Calculations on PtPdTe₂S₂ [Pm] (under biaxial strain of -1.6% in the (001) plane) with optB88-vdW yield a volume of 22.3 Å³ per atom.
Calculations on NbMoN₂ [P3̄m1] with DFT-PBEsol yield a formation energy of -0.92 eV per atom.
With MACE-MPA-0 (machine-learned potential), we obtain for In₆AlGaSe₈ [Amm2] a volume of 29.4 Å³ per atom.
With DFT-PBE, we obtain for CsCl-type IrGa [Pm-3m] a formation energy of -0.37 eV per atom. As measured, it has a formation enthalpy of -86.6 kJ/mol (give or take 0.019, by direct synthesis calorimetry).
With DFT-PBEsol, we obtain for SrPbHfTiO₆ [I4̄] (under biaxial strain of +2% in the (100) plane) a hole mass (harmonic mean over directions) of 1.026 m_e, an energy relative to the unstrained cell of 8.150 meV/atom and a mean in-plane stress, positive in tension of 4.861 GPa.
With PBE+D3(BJ), we obtain for NbMoS₄ [P6̄m2] (under biaxial strain of +2% in the (0001) plane) a lattice constant a of 3.291 Å, a lattice constant c of 11.91 Å, a density of 4.713 g/cm³, a mean distance to the nearest neighbour of 2.448 Å, a shortest distance from Mo to its first shell of neighbours of 2.432 Å and a longest distance from Mo to its first shell of neighbours of 2.432 Å.
With DFT (LDA), we obtain for an atomically thin sheet of ZrS₂ (uniaxial strain ε_xx = +0.75%, x ∥ shortest lattice vector) an energy relative to the unstrained cell of 0.546 meV/atom and a uniaxial stress, positive in tension of 0.614 N/m.
With DFT-PBE, we obtain for In₂ZrN₂S₂ [P6̄m2] a lowest optical phonon at the zone centre (negative if imaginary) of -219.9 cm⁻¹.
With DFT-PBE, we obtain for SmNiCu₄Al₇ [Imm2] a lattice constant a of 5.101 Å, a lattice constant b of 8.806 Å and a lattice constant c of 8.687 Å.
With DFT-PBE, we obtain for ilmenite-type MnNiO3 [R-3] a bulk modulus of 191 GPa.
With DFT (LDA), we obtain for an atomically thin sheet of GeSc₂Se₂Te₂ (under an in-plane biaxial strain of +1%) a density of states within about 0.2 eV of the Fermi level of 0.289 states/eV per atom.
Calculations on Ti₂MnSn [Fm3̄m] with DFT-PBE (remark: doubtful) yield a formation energy of -0.09 eV per atom.
Calculations on Cs₄NaLiSb₂Cl₁₂ [I4/mmm] with PET-OMat-S+D3(BJ) (machine-learned potential) yield a volume of 30.4 Å³ per atom.
With MACE-MPA-0 (machine-learned potential), we obtain for ScCd₄ [I4/m] (remark: without LO-TO splitting) a highest zone-center phonon frequency of 162 cm⁻¹.
With DFT-PBE, we obtain for hexagonal CsCrCl₃ [P6₃/mmc] (antiferromagnetic order between adjacent (0001) planes) a volume of 29.1 Å³ per atom. Experiment gives CsCrCl3 (P63mc) a volume of 28.38 Å³/atom (diffraction).
With PBE+D3(BJ), we obtain for In₂SeS [R3m] (under biaxial strain of +1.5% in the (0001) plane) a lattice constant a of 4.019 Å, a lattice constant c of 24.22 Å, a density of 5.009 g/cm³, a mean distance to the nearest neighbour of 2.612 Å, a shortest distance from In to its first shell of neighbours of 2.569 Å and a longest distance from In to its first shell of neighbours of 2.798 Å.
With PET-OMat-S (machine-learned potential), we obtain for HfNbC₂ [P4/mmm] an elastic constant C44 of 154.3 GPa, a Poisson's ratio (Hill average) of 0.219, a longitudinal speed of sound in a polycrystal of 6.939 km/s, a transverse speed of sound in a polycrystal of 4.161 km/s and an elastic Debye temperature of 599.9 K.
Calculations on β-Sn3N4 [P63/m] (+0.75% uniaxial strain along [0001]) with DFT-PBE yield a theoretical band gap of 0.00 eV. As measured, unstrained Sn3N4 (γ, spinel, Fd-3m) has a band gap of 1.55 eV.
With DFT-PBE, we obtain for Zn2PbSn [Pm] (+2% biaxial strain in the (001) plane, other dimensions held) a density of states within about 0.2 eV of the Fermi level of 0.421 states/eV per atom, a mean Fermi velocity of 10.64 10⁵ m/s, an energy relative to the unstrained cell of 5.491 meV/atom and a mean in-plane stress, positive in tension of 1.896 GPa.
With rev-vdW-DF2, we obtain for WO₂Cl₂ [Pmc2₁] (uniaxially strained by -2% along [100]) an energy relative to the unstrained cell of 1.249 meV/atom and a uniaxial stress, positive in tension of -0.643 GPa.
With DFT-PBEsol, we obtain for NaBi₂ [Fd3̄m] a bulk modulus of 36 GPa.
With mBJ, we obtain for CaZnMnO4 [I4mm] a net magnetic moment of 0.00 μB per atom.
With SCAN, we obtain for SiGe [Pmma] (at a pressure of 1.5 GPa) a volume of 21.0 Å³ per atom.
With DFT-PBEsol, we obtain for CuGaTe2 [P4/mmm] a density of 7.366 g/cm³, a mean distance to the nearest neighbour of 2.770 Å, a lattice constant a of 3.976 Å, a lattice constant c of 5.539 Å and a mean distance from the Te site to its 6 nearest neighbours of 2.798 Å. In experiments on CuGaTe2 (chalcopyrite, I-42d), the density is 5.99 g/cm³.